PET-OMat-S (machine-learned potential) predicts that Ta₂Zr₃CN₄ in Amm2, no. 38 has a volume of 12.0 Å³ per atom.

optB86b-vdW gives TiSnS₂Se₂ in P3m1, no. 156 a volume of 22.6 Å³ per atom.

CHGNet 0.3.0 (machine-learned potential) predicts that TiB in Pnma, no. 62 (+2% equibiaxial strain in (100)) has a volume of 10.9 Å³ per atom. When unstrained TiB (Pnma) is measured, the volume is 10.67 Å³/atom (diffraction).

PBE gives Ti₃N₂O₃ in Cm, no. 8 a volume of 11.6 Å³ per atom.